Computed values

| compound | space group | case | theory | remark | net magnetic moment μ [μ_B/atom] | experiment |
|---|---|---|---|---|---|---|
| MoRu4Co | P-6m2 | - | DFT (PBEsol) | - | 0.2 | - |
| CoPt2Pd2 | I4/mmm | - | hybrid DFT (HSE06) | - | 0.7 | - |
| EuHgPb | P63mc | - | DFT (PBEsol) | - | 2.3 | - |
| Fe4Pd3Ni | I4/mmm | - | hybrid DFT (HSE06) | - | 1.8 | - |
| PdNi5 | P-62m | (10-10) surface, 11.3 Å film | hybrid DFT (HSE06) | - | 0.8 | - |
| (111) L12 VPd3 surface | - | thickness t = 11.1 Å | optB86b-vdW | - | 0.3 | - |
| (11-20) Co3Pd2Ni3 surface | #160 | thickness t = 3.8 Å | DFT (PBEsol) | - | 1.1 | - |
| C15 TiCo2 | #227 | - | r2SCAN-L | - | 0.5 | - |
| (100) RbMgMnCl6 surface | #5 | thickness t = 9.8 Å | hybrid DFT (HSE06) | - | 0.4 | - |
| Co2Pt | - | (001) film, about 11 Å thick, with Fe for the outermost Co | DFT (LDA) | - | 1.5 | - |
| CaRuO3 | - | (001)-cut slab, t ≈ 8 Å, outermost O atoms replaced with Se | DFT (PBEsol) | - | 0.1 | - |
| (110) MnFe2PdNi2 surface | #123 | thickness t = 3.7 Å | DFT (r2SCAN) | - | 2.1 | - |
| Cs2TlMnCl6 | Fm-3m | (110) surface, 11.2 Å film | DFT (PBEsol) | - | 0.4 | - |
| BaMnCoP2 | - | (100)-cut slab, t ≈ 8 Å, outermost Mn atoms replaced with Ti | DFT (PBEsol) | - | 0.3 | - |
| GdMn2Si2 | I4/mmm | (100) surface, 5.8 Å film | HSE03 | - | 2.9 | - |
| Mn2Pd3Ag5Au | #8 | - | hybrid DFT (HSE06) | - | 0.9 | - |
| MgEr2 | #139 | - | PBEsol+SOC | - | 1.4 | - |
| (110) Fe5Pt2PdNi2 surface | #47 | thickness t = 8.5 Å | DFT (r2SCAN) | - | 1.8 | - |
| Rb2NiBi2 | #63 | - | DFT (LDA) | - | 0.0 | - |
| (110) Co2PdAl3 surface | #123 | thickness t = 5.9 Å | r2SCAN+rVV10 | - | 0.3 | - |
| (100) Co3Pt3Ni2 surface | #71 | thickness t = 3.6 Å | DFT (PBEsol) | - | 1.1 | - |
| YFe2Ge2 | I4/mmm | (100) surface, 3.9 Å film | DFT (PBEsol) | - | 0.5 | - |
| CoCu2 | P2/m | (001) surface, 12.3 Å film | DFT (PBEsol) | - | 0.5 | - |
| (001) Co2Pt2Ni5 surface | #12 | thickness t = 10.8 Å | HISS | - | 1.1 | - |
| MgRuO4 | - | (001)-cut slab, thickness ≈ 8 Å, indexed as {101} in the underlying tetragonal cell, Se substituted for the outermost O | hybrid DFT (HSE06) | doubtful: the cells may be in different spin or electronic states, so their differences needn't come from the stated change | 0.3 | - |
| (100) ScMnSi surface | #129 | thickness t = 7.5 Å | DFT (PBEsol) | - | 0.7 | - |
| bcc Fe | - | - | hybrid DFT (HSE06) | - | 2.7 | saturation moment per atom 2.22 μB (magnetization) |
| NiC2N2S2 | #12 | - | HSEsol | - | 0.3 | - |
| Heusler FeCo2In | Fm-3m | - | DFT (PBEsol) | - | 1.3 | - |
| (100) Pu2Rh2In surface | #127 | thickness t = 11.1 Å | hybrid DFT (HSE06) | - | 2.1 | - |
| (110) MnPtCuAl surface | #216 | thickness t = 4.2 Å | DFT (PBEsol) | - | 1.1 | - |
| Fe2Si | #164 | - | DFT (r2SCAN) | doubtful | 0.7 | - |